Simulation summary

## HfCrCN (space group I-4m2), 1 + 1 superlattice
r2SCAN+rVV10 results
cell volume per atom: 10.7 Å³/atom

## Ba$_2$KCsSb$_2$ (space group P-6m2), 2 + 2 superlattice
HSEsol results
cell volume per atom: 39.1 Å³/atom

## PbFCl-type lanthanum fluoroselenide
HSE06 results
cell volume per atom: 20.5 Å³/atom

## InAgSeS (space group Pm), 1 + 1 superlattice
r²SCAN results
cell volume per atom: 26.5 Å³/atom

## Ga$_2$Pt$_2$Rh (space group Cmmm)
PBEsol results
cell volume per atom: 14.6 Å³/atom

## Pd$_3$Sc$_2$Y (space group P4/mmm)
PBEsol results
cell volume per atom: 18.5 Å³/atom

## CoCuPtAl2 (space group Pmn21), 2 + 2 superlattice
r²SCAN results
cell volume per atom: 13.1 Å³/atom

## Rh$_3$Zr$_2$Hf (space group Immm)
PET-MAD-S 1.6 (machine-learned potential) results
cell volume per atom: 18.0 Å³/atom

## BaAuSn (space group Pnma)
PET-MAD-S 1.6 (machine-learned potential) results
cell volume per atom: 28.9 Å³/atom

## AgKCsF$_5$ (space group Pmm2), 2 + 2 superlattice
PBEsol results
cell volume per atom: 19.9 Å³/atom

## Ta3FeNi (space group Cmmm), 1 + 1 superlattice
EAM (force field) results
cell volume per atom: 15.0 Å³/atom

## Al$_2$In$_2$N$_3$P (space group R3m)
r²SCAN results
cell volume per atom: 14.9 Å³/atom

## Co$_2$Fe$_4$SiGe (space group P-4m2), 1 + 1 superlattice
PET-OMat-S (machine-learned potential) results
cell volume per atom: 11.4 Å³/atom

## Nb$_2$NaLiSe$_6$ (space group Amm2)
PET-OMat-S (machine-learned potential) results
cell volume per atom: 35.5 Å³/atom

## lanthanum orthoniobate (space group Cmc2$_1$)
HSE06 results
cell volume per atom: 13.6 Å³/atom
experiment: LaNbO4 (C2/c): volume 13.85 Å³/atom (diffraction)

## CsAuHgTe2 (space group Cmme)
PET-OMat-S (machine-learned potential) results
cell volume per atom: 39.9 Å³/atom